First-principles data

rhombohedral Fe3AlN4 [R3m]; PBEsol; volume 10 Å³ per atom
rhombohedral Pb2SBr2 [R-3m]; BEEF-vdW; volume 34 Å³ per atom
orthorhombic In2Au4BiSb [Amm2], uniaxial strain ∥ [010]: +0.8%; PET-OMAD-S (machine-learned potential); volume 22 Å³ per atom
rhombohedral Ba4AsO6 [R-3c]; MACE-MPA-0 (machine-learned potential); volume 18 Å³ per atom
CuAu2Sn4 [R-3m]; PBEsol; volume 22 Å³ per atom
Sr2AuGa [Amm2]; mBEEF; volume 31 Å³ per atom
orthorhombic BaPbTi2O6 [Pmm2]; r²SCAN; volume 13 Å³ per atom
monoclinic YCuS2 [C2/m]; PBEsol; volume 20 Å³ per atom [measured: YCuS2 (Pnma): volume = 21.06 Å³/atom (diffraction)]
trigonal Li2Ti7Nb6O30 [P3], uniaxial strain ∥ [1-100]: -3%; HSE06; volume 12 Å³ per atom
cubic HfSi (hafnium monosilicide) [F-43m]; MACE-MPA-0 (machine-learned potential); volume 28 Å³ per atom [measured: HfSi (Pnma): volume = 16.97 Å³/atom (diffraction)]
cubic strontium tin oxide [Pm-3m], biaxial ε∥ = -1.5%, (111) plane; BLYP+D3(BJ); volume 14 Å³ per atom [measured: unstrained SrSnO3 (Pnma): volume = 13.13 Å³/atom (diffraction)]
CaAg5AlGa [Cmcm]; r²SCAN; volume 18 Å³ per atom
monoclinic YNaSn2S4 [P2/m]; HSE06; volume 24 Å³ per atom
orthorhombic KAuO2 (potassium aurate(III)) [Cmcm]; PBEsol; volume 19 Å³ per atom [measured: KAuO2 (Pmmm): volume = 15.75 Å³/atom (diffraction)]
hexagonal In3Sn [P63/mmc]; SCAN+rVV10; volume 26 Å³ per atom
monoclinic MgCuAgZn6 [Cm], biaxial ε∥ = +1.5%, (010) plane; SevenNet-l3i5 (machine-learned potential); volume 15 Å³ per atom